orthorhombic ClF3PdRb2 (space group Amm2), neutral Rb-site vacancy (V_{Rb}), 28-atom cell; HSE06; calculated largest energy gap near the Fermi level: 3.030 eV; calculated gap between the highest occupied and lowest unoccupied levels: 0.157 eV; total spin magnetic moment of the cell: 1 μB; maximum site-projected spin moment: 0.194 μB
ZnWO4 (space group P2/c), Lu substituting for W, 1 in 4; DD-r²SCANH; calculated largest energy gap near the Fermi level: 1.871 eV; total spin magnetic moment of the cell: 3 μB; maximum site-projected spin moment: 0.823 μB
SiO2 (space group P1), Br substituting for O (site 3 of 8), 1 in 32; HSE06 (remark: doubtful); calculated largest energy gap near the Fermi level: 3.075 eV [experimental value: undoped SiO2 (hexagonal, P3121): band gap = 8.9 eV (direct)]
trigonal Mg3S5Se3Zn5 (space group P3m1), neutral Zn on the Mg site (Zn_{Mg}) (site 3 of 3), 48-atom cell; LC-ωPBE; calculated largest energy gap near the Fermi level: 7.314 eV; calculated gap between the highest occupied and lowest unoccupied levels: 7.314 eV
Ca7Mg2SN5 (space group P1), middle pair; r²SCAN+D3(BJ); calculated largest energy gap near the Fermi level: 1.218 eV; calculated gap between the highest occupied and lowest unoccupied levels: 0.435 eV
monoclinic AgCuGa2Se2Te2 (space group C2); HSE06; calculated largest energy gap near the Fermi level: 1.221 eV; calculated gap between the highest occupied and lowest unoccupied levels: 1.221 eV
rhombohedral GePt4Si3Ti4 (space group R3m), neutral Ti-site vacancy (V_{Ti}) (site 1 of 4), 36-atom cell; HSE06 (remark: doubtful: the moment doesn't fit the electron count, so bands are partly filled on this k-mesh); calculated largest energy gap near the Fermi level: 0.604 eV; calculated gap between the highest occupied and lowest unoccupied levels: 0.000 eV; total spin magnetic moment of the cell: 1 μB; maximum site-projected spin moment: 0.142 μB
beta-CSi, substitutional Re impurity at the Si site (Re_{Si}), 1 in 27; HSE06 (remark: doubtful: the moment doesn't fit the electron count, so bands are partly filled on this k-mesh); calculated largest energy gap near the Fermi level: 0.947 eV; calculated gap between the highest occupied and lowest unoccupied levels: 0.000 eV; total spin magnetic moment of the cell: 1.75 μB; maximum site-projected spin moment: 0.952 μB [experimental value: undoped CSi (β (cubic, diamond-type), F-43m): band gap = 2.2 eV]
tetragonal Cd5S4Te (space group I-4m2), substitutional Sb impurity at the Te site (Sb_{Te}), 1 in 5; r2SCAN; calculated largest energy gap near the Fermi level: 0.542 eV; calculated gap between the highest occupied and lowest unoccupied levels: 0.000 eV [experimental value: CdS0.8Te0.2 (alloy): optical gap = 2.0 eV (film, direct allowed transition, Tauc plot)]
BaGaBO3F2 (space group P63/m), Na substituting for Ba, 1 in 6; HSE06; calculated largest energy gap near the Fermi level: 6.717 eV; calculated gap between the highest occupied and lowest unoccupied levels: 0.000 eV; total spin magnetic moment of the cell: 1 μB; maximum site-projected spin moment: 0.099 μB
orthorhombic Mg2O4Si (space group Cmc21), substitutional Rh impurity at the Si site (Rh_{Si}), 1 in 6; HISS (remark: doubtful); calculated largest energy gap near the Fermi level: 2.804 eV [experimental value: undoped Mg2O4Si (forsterite, Pnma): band gap = 8.7 eV (300 K, normal-incidence specular reflectance)]
Ga2Al2NP3 (space group P1); DD-r²SCANH; calculated largest energy gap near the Fermi level: 1.290 eV; calculated gap between the highest occupied and lowest unoccupied levels: 1.290 eV
monoclinic HfO8Ti3 (space group Cm); PBEsol; calculated largest energy gap near the Fermi level: 2.292 eV; calculated gap between the highest occupied and lowest unoccupied levels: 2.292 eV
monoclinic Al4AsIn4P7 (space group Pm); HSE06; calculated largest energy gap near the Fermi level: 1.905 eV; calculated gap between the highest occupied and lowest unoccupied levels: 1.905 eV
monoclinic As3Ga6PSb2 (space group C2), substitutional Si impurity at the Ga site (Si_{Ga}) (next to 2 As, 1 P and 1 Sb), 1 in 24; HSE06; calculated largest energy gap near the Fermi level: 0.823 eV; calculated gap between the highest occupied and lowest unoccupied levels: 0.000 eV
tetragonal AgF4Na (space group I4/mcm); HSE06; calculated largest energy gap near the Fermi level: 4.374 eV; calculated gap between the highest occupied and lowest unoccupied levels: 3.352 eV
orthorhombic CsPS3 (space group Immm), substitutional As impurity at the S site (As_{S}) (5-fold site), 1 in 18; HSE06; calculated largest energy gap near the Fermi level: 1.351 eV; calculated gap between the highest occupied and lowest unoccupied levels: 1.351 eV; total spin magnetic moment of the cell: 1 μB; maximum site-projected spin moment: 0.338 μB
monoclinic Cd2Cs3Pb2Rb (space group Pm), substitutional Sn impurity at the Pb site (Sn_{Pb}) (site 2 of 2), 1 in 8; HISS; calculated largest energy gap near the Fermi level: 0.624 eV; calculated gap between the highest occupied and lowest unoccupied levels: 0.624 eV
triclinic O5Sb2V (space group P-1), substitutional Ge impurity at the Sb site (Ge_{Sb}), 1 in 8; HSE06 (remark: doubtful); calculated largest energy gap near the Fermi level: 1.426 eV
monoclinic AgAuC4N4 (space group P2/c), substitutional Se impurity at the N site (Se_{N}) (site 2 of 2), 1 in 16; PBEsol; calculated largest energy gap near the Fermi level: 1.031 eV; calculated gap between the highest occupied and lowest unoccupied levels: 0.246 eV
tetragonal O4VY (space group I41/amd), substitutional Ir impurity at the vanadium site (Ir_{V}), 1 in 6; HSE06; calculated largest energy gap near the Fermi level: 2.127 eV; calculated gap between the highest occupied and lowest unoccupied levels: 2.127 eV [experimental value: undoped O4VY (zircon, I41/amd): band gap = 3.8 eV (single crystal, optical absorption and reflectance)]
Ga6Al2Se5S3 (space group P3m1); TASK; calculated largest energy gap near the Fermi level: 1.738 eV; calculated gap between the highest occupied and lowest unoccupied levels: 1.738 eV
Ag2HgGeS2Se2 (space group C2), neutral S-on-Se antisite, 32-atom cell; r2SCAN; calculated largest energy gap near the Fermi level: 0.337 eV; calculated gap between the highest occupied and lowest unoccupied levels: 0.337 eV
monoclinic AlAs3In6P4 (space group Cm); SCAN0; calculated largest energy gap near the Fermi level: 1.800 eV; calculated gap between the highest occupied and lowest unoccupied levels: 1.800 eV
triclinic Se3SiTl2 (space group P-1); RS-DDH; calculated largest energy gap near the Fermi level: 2.393 eV; calculated gap between the highest occupied and lowest unoccupied levels: 2.393 eV [experimental value: Se3SiTl2 (phase not stated): band gap = 2.1 eV]
Pb3Sn3Se2Te4 (space group Cm); HSE06; calculated largest energy gap near the Fermi level: 0.685 eV; calculated gap between the highest occupied and lowest unoccupied levels: 0.685 eV
Zn2PBr (space group I-42d); DD-PBE0; calculated largest energy gap near the Fermi level: 2.958 eV; calculated gap between the highest occupied and lowest unoccupied levels: 2.958 eV
orthorhombic CuGeO3, substitutional Br impurity at the O site (Br_{O}) (3-fold site), 1 in 18; r²SCAN+rVV10 (remark: not the ground state); calculated largest energy gap near the Fermi level: 0.881 eV; calculated gap between the highest occupied and lowest unoccupied levels: 0.000 eV [experimental value: undoped CuGeO3 (Pmma): optical gap = 3.5 eV (roughly, at an unstated temperature, from the absorption edge)]
trigonal PtS8Sn2Ti (space group P-3m1), substitutional I impurity at the S site (I_{S}) (site 2 of 4), 1 in 24; r²SCAN+D3(BJ); calculated largest energy gap near the Fermi level: 0.737 eV; calculated gap between the highest occupied and lowest unoccupied levels: 0.000 eV
rhombohedral Ba2PdSe (space group R-3m), neutral Pd-site vacancy (V_{Pd}), 28-atom cell; PBEsol (remark: doubtful: the moment doesn't fit the electron count, so bands are partly filled on this k-mesh); calculated largest energy gap near the Fermi level: 0.524 eV; calculated gap between the highest occupied and lowest unoccupied levels: 0.000 eV
monoclinic Al5As7Ga3Sb (space group Cm); HSE06; calculated largest energy gap near the Fermi level: 1.624 eV; calculated gap between the highest occupied and lowest unoccupied levels: 1.624 eV
Ba2Ta2O7 (space group C2/m), neutral Ta vacancy, 33-atom cell; HSE06; calculated largest energy gap near the Fermi level: 3.373 eV; calculated gap between the highest occupied and lowest unoccupied levels: 3.373 eV; total spin magnetic moment of the cell: 1 μB; maximum site-projected spin moment: 0.353 μB